pyrochlore Ge2In2O7, (110) biaxial strain, ε = -1%
functional: r2SCAN
density: 7.077 g/cm³
mean distance to the nearest neighbour: 1.934 Å
shortest distance from In to its first shell of neighbours: 2.096 Å
longest distance from In to its first shell of neighbours: 2.107 Å
strain normal to the (110) plane: 0.983 %

orthorhombic tungsten molybdenum selenide (WMoSe4) (Pmma)
functional: HSE06@PBE
calculated smallest direct gap: 1.506 eV
lab value: WMoSe4 (alloy, P63/mmc): smallest direct gap 1.56 eV (optical absorption at room temperature)

orthorhombic zirconium vanadium ruthenium silicide (Zr2VRu3Si3) (Amm2)
functional: revTPSS
density of states within about 0.2 eV of the Fermi level: 0.588 states/eV per atom
spin polarisation near the Fermi level: 20.36 %
largest spin moment on one atom: 1.028 μB

orthorhombic strontium calcium ruthenium oxide (SrCaRu2O6) (Amm2), -3% axial strain in the [010] direction
functional: PBEsol
density of states within about 0.2 eV of the Fermi level: 0.758 states/eV per atom
energy relative to the unstrained cell: 11.83 meV/atom
uniaxial stress, positive in tension: -9.994 GPa

InCu3O2 (Cmme)
functional: r2SCAN
density of states within about 0.4 eV of the Fermi level: 0.200 states/eV per atom

cubic lead germanide (PbGe) (F-43m)
functional: PET-OMAD-S (machine-learned potential)
bulk modulus: 39 GPa

trigonal GaIn3Se3Te (P3m1), (0001) biaxial strain, ε = -1.2%
functional: PBE+D3(BJ)
volume: 29.0 Å³/atom

orthorhombic Cd2GeMgO4 (Amm2)
functional: LDA
remark: doubtful: it includes the strain energy of another functional's geometry
formation energy: -1.57 eV/atom

tetragonal yttrium ruthenium silicide (YRu2Si2) (I4/mmm)
functional: r2SCAN
calculated band gap: 0.00 eV

rhombohedral Ga2SeTe2 (R-3m)
functional: vdW-DF-cx
remark: without LO-TO splitting
highest zone-center phonon: 179 cm-1

C (Fd-3m), at 6 GPa
functional: GW (G₀W₀@PBE)
calculated band gap: 5.51 eV
lab value: C (diamond, Fd-3m): band gap 5.45 eV (undoped)

orthorhombic Al7As6P (Imm2)
functional: PET-OMat-S (machine-learned potential)
bulk modulus: 69 GPa

tetragonal intermetallic Ti2TaNi2Al11 (P4mm), (100) biaxial strain, ε = +2%
functional: EAM (force field)
energy relative to the unstrained cell: 1.900 meV/atom
mean in-plane stress, positive in tension: 0.860 GPa

TaWMoN3 (R3), +1.5% biaxial strain in the (0001) plane
functional: PET-MAD-S 1.6 (machine-learned potential)
energy relative to the unstrained cell: 8.190 meV/atom
mean in-plane stress, positive in tension: 8.221 GPa

NbWCo6 (P-6m2), -1.2% biaxial strain in the (0001) plane
functional: MACE-MPA-0 (machine-learned potential)
volume: 11.7 Å³/atom

tetragonal strontium niobium titanium oxide (Sr3NbTi2O9) (P4/mmm)
functional: PBE
lattice constant a: 3.987 Å
lattice constant c: 11.96 Å
density: 5.202 g/cm³
mean distance to the nearest neighbour: 2.135 Å
shortest distance from Nb to its first shell of neighbours: 1.994 Å
longest distance from Nb to its first shell of neighbours: 2.001 Å

Al4TeSe2S, sheet, +4% uniaxial strain in its plane, at right angles to a shortest lattice vector
functional: PBE+D3(BJ)
lowest optical phonon at the zone centre (negative if imaginary): 57.88 cm⁻¹

tetragonal intermetallic FeCoNi (I4mm)
functional: revTPSS
density of states within about 0.2 eV of the Fermi level: 1.036 states/eV per atom
mean Fermi velocity: 2.185 10⁵ m/s
spin polarisation near the Fermi level: -72.29 %
largest spin moment on one atom: 2.714 μB

hexagonal intermetallic HfZr (P-6m2), (0001) biaxial strain, ε = +2%
functional: PBEsol
strain normal to the (0001) plane: -1.475 %

wurtzite InN (P63mc)
functional: PBEsol
lowest optical phonon at the zone centre (negative if imaginary): 83.90 cm⁻¹

rhombohedral potassium lithium tantalum oxide (KLiTa2O6) (R32)
functional: MACE-MPA-0 (machine-learned potential)
lowest optical phonon at the zone centre (negative if imaginary): -181.3 cm⁻¹

trigonal As2Ga3P (P3m1), lattice fixed to that of In3PAs2
functional: PBE
remark: doubtful
elastic constant C44: 26.30 GPa
Poisson's ratio (Hill average): -0.019
longitudinal speed of sound in a polycrystal: 3.760 km/s
transverse speed of sound in a polycrystal: 2.683 km/s
elastic Debye temperature: 283.0 K

orthorhombic lithium yttrium silver phosphide (LiYAgP2) (Pmmm), -2% axial strain in the [010] direction
functional: vdW-DF-cx
density of states within about 0.2 eV of the Fermi level: 0.458 states/eV per atom
energy relative to the unstrained cell: 2.019 meV/atom
uniaxial stress, positive in tension: -1.944 GPa

hexagonal tantalum tin oxide (Ta3SnO6) (P6_3/mcm)
functional: MACE-MPA-0 (machine-learned potential)
volume: 14.5 Å³/atom